Calculated properties

Q: What does DFT (r2SCAN) give for CuMgAuO4 (Imma)?
A: The calculated bandgap energy is 0.19 eV.

Q: What does r2SCAN+rVV10 give for LiZnPO$_{4}$ (R3)?
A: The atomic volume is 11.5 Å³/atom.
When it is measured, the volume is 11.61 Å³/atom (293 K, diffraction).

Q: What does hybrid DFT (HSE06) give for calcium lead iodide (CaPb$_{3}$I$_{8}$) (R$\bar{3}$m)?
A: The calculated bandgap energy is 3.03 eV.

Q: What does r2SCAN+rVV10 give for PtSc6Br10 (P-1)?
A: The atomic volume is 26.7 Å³/atom.

Q: What does r2SCAN+rVV10 give for Ba$_{2}$NF (R$\bar{3}$m)?
A: The compression modulus is 56 GPa.

Q: What does r2SCAN+rVV10, from the optical spectrum give for KCu8Se8 (I4/mmm)?
A: The conduction-electron plasma energy is 3.46 eV.

Task: estimate the DFT (r2SCAN) result for the Pd-Au compound PdAu$_{2}$ (C2/m).
Answer: magnetic moment per atom 0.00 μB per atom

Task: estimate the DFT (PBEsol) result for the Sc-Au compound Sc$_{2}$Au (Pnma) (wavelength: 633, thickness: 10).
Answer: minimum plasma energy over polarizations 1.78 eV and median-to-maximum ratio of the plasma frequencies along the three principal axes 0.73

Task: estimate the r2SCAN+rVV10 result for Ta2BS2 (P-3m1).
Answer: width of the energy window where the principal components of Re ε differ in sign 0.92 eV, chroma C* 9, L* value 58, a* (redness/greenness) -2, b* (yellowness/blueness) -9 and minimum plasma energy over polarizations 0.99 eV

Task: estimate the DFT (PBE) result for the Mg-Au-Al compound MgAuAl (F$\bar{4}$3m).
Answer: calculated density 6.77 g/cm³, energy relative to competing phases 75 meV per atom, cohesive energy 3.09 eV per atom and electronic density of states at the Fermi level N(E$_{F}$) 0.41 per eV per atom

Q: What does r2SCAN+rVV10 give for ordered NaIn$_{0.5}$Al$_{0.5}$S$_{2}$ (I$\bar{4}$)?
A: The total (electronic + ionic) dielectric constant is 7.4.

Q: What does DFT (r2SCAN) give for perite PbBiO$_{2}$Cl?
A: The calculated density is 8.13 g/cm³, the energy relative to competing phases is -65 meV per atom and the cohesive energy is 3.85 eV per atom.
Experiment gives it a density of 8.16 g/cm³ (perite).

Q: What does DFT (r2SCAN) give for tin tantalum selenide (SnTaSe$_{2}$) (P$\bar{6}$m2)?
A: The ΔE$_{f}$ is -0.68 eV per atom.

Q: What does DFT (r2SCAN) give for GaOCl (Pca2$_{1}$)?
A: The m$_{e}$* is 0.47 m0.

Task: estimate the hybrid DFT (HSE06) result for ordered Cs$_{0.5}$K$_{0.5}$TaS$_{3}$ (P1).
Answer: calculated bandgap energy 1.99 eV

Task: estimate the DFT (r2SCAN) result for Cs2Li2HfTe4 (C2/m).
Answer: ΔE$_{f}$ -1.21 eV per atom